First-principles data

* aluminum arsenide (F-43m), using the AlP cell parameters: r2SCAN meta-GGA calculated bandgap 1.64 eV [expt.: unstrained AlAs (zincblende, F-43m): band gap 2.15 eV (300 K, indirect, excitonic gap, photoluminescence)]
* Ga2InBN4 (Pm): SCAN calculated bandgap 1.59 eV
* LiAlNi4Se8 (F-43m): WC calculated bandgap 0.00 eV
* InGa3Se2S2 (P3m1), P = 3 GPa: PBE+D3(BJ) calculated bandgap 1.01 eV
* ZrTi3Si4 (Cmc21), (100)-plane biaxial strain: -3%: GGA-PBE calculated bandgap 0.00 eV
* Janus SnSSe: PBE+D3(BJ) calculated bandgap 0.75 eV [expt.: SnSSe (alloy, P-3m1): band gap 1.59 eV (nanostructure, diffuse reflectance)]
* InGa2As3 (Imm2): DFT-LDA calculated bandgap 0.00 eV
* cubic calcium hafnate, P = 8 GPa: GW (G₀W₀@LDA) calculated bandgap 5.54 eV
* tantalum pentoxide (Cm), under +1.5% shear between [010] and [001]: HSE06@PBE calculated bandgap 4.99 eV [expt.: unstrained Ta2O5 (orthorhombic): band gap 4.1 eV]
* LaScTa2Se8 (Cm): HSE06 hybrid DFT calculated bandgap 1.14 eV
* SnGeSi2O8 (P1), +1% biaxial strain in the (001) plane, other dimensions held: HSE06@PBE calculated bandgap 4.87 eV
* Cd3STe2 (Cm), P = 2 GPa: GGA-PBE calculated bandgap 0.28 eV